At the r²SCAN level, LuBa2Cu3O6 (space group P4/mmm) ((001) biaxial strain, ε = -1.6%) shows a length of lattice vector a of 3.762 Å, a c-axis lattice parameter of 12.10 Å, a crystal density of 7.141 g/cm3, a mean NN distance of 2.043 Å, a shortest Ba nearest-neighbour distance of 2.721 Å and a longest Ba–neighbour distance in the first coordination sphere of 2.954 Å. Experimentally, unstrained LuBa2Cu3O6 (P4/mmm) has a = 3.84, c = 11.841 Å (diffraction).
According to vdW-DF2, rhombohedral Sb (space group R-3m) (remark: doubtful: it relaxed to a cell whose proportions differ from the given one's by over 8%) has an electronic density of states near the Fermi level (within about 0.4 eV) of 0.164 states/eV per atom.
According to GGA-PBE, AgCrSe2 (space group R3m) ((0001) biaxial strain, ε = -0.5%) has a lowest zone-centre optic mode frequency (negative when imaginary) of 40.63 cm-1.
According to MACE-MPA-0 (machine-learned potential), ordered In0.2Ga0.8As (space group R3m) has an elastic modulus C44 of 23.48 GPa, a Poisson's ratio (Hill) of 0.297, a calculated Vickers hardness (empirical relation) of 4.069 GPa, a polycrystalline longitudinal sound velocity of 4.269 km/s, a transverse wave speed c_T in a polycrystalline solid of 2.292 km/s and a Debye characteristic temperature from elastic data of 261.0 K.
According to GGA-PBE, Rb2Cd2Cl3I3 (space group P-4m2) has a V/N of 36.7 Å³ per atom.
At the GGA-PBEsol level, AgCuIn2 (space group P3m1) shows a formation enthalpy of 0.15 eV/atom.
At the MACE-MPA-0 (machine-learned potential) level, ordered RuGe0.5Si0.5 (space group Pmn21) shows a compression modulus of 196 GPa.
At the GGA-PBE level, SrPbSn2O6 (space group Amm2) (+3% [010] uniaxial strain) shows a length of lattice vector a of 4.153 Å, a b lattice parameter of 8.459 Å, a c-axis lattice parameter of 8.099 Å, a crystal density of 7.334 g/cm3, a mean NN distance of 2.185 Å and a shortest Sn nearest-neighbour distance of 2.056 Å.
At the PBE+D3(BJ) level, W3VS8 (space group P-6m2) shows an electronic density of states near the Fermi level (within about 0.4 eV) of 0.157 states/eV per atom, a DOS spin polarization near E_F of -22.56 % and a maximum site-projected spin moment of 0.728 μB.
According to MACE-MPA-0 (machine-learned potential), TiNbCo4 (space group F-43m) has a G_H of 66.99 GPa, a Young's modulus (Voigt–Reuss–Hill average) of 181.1 GPa, an elastic modulus C11 of 278.5 GPa, an elastic modulus C12 of 165.1 GPa, an elastic modulus C44 of 74.89 GPa and a Poisson's ratio (Hill) of 0.351.
At the PBE0@PBE level, Sr2OTe (space group R-3m) shows a calculated minimum direct energy gap of 2.477 eV.
According to GGA-PBE, Zr2Co2PSb (space group R3m) (at 1.5 GPa) has a calculated minimum direct energy gap of 1.048 eV.
According to GGA-PBEsol, Y2ScAlN4 (space group Cm) (remark: doubtful) has a low-frequency dielectric constant of 45.4.
At the HSE level, NaLaZr2O6 (space group Fm-3m) shows a calculated minimum direct energy gap of 4.370 eV.
According to GGA-PBE, Y2InN3 (space group P-3m1) has a lowest zone-centre optic mode frequency (negative when imaginary) of 90.47 cm-1.
At the LDA level, BAl5N5P (space group P3m1) shows a crystal density of 3.225 g/cm3, a mean NN distance of 1.840 Å, a length of lattice vector a of 3.108 Å, a c-axis lattice parameter of 15.18 Å and an average distance from the B site to its 4 nearest neighbors of 1.857 Å.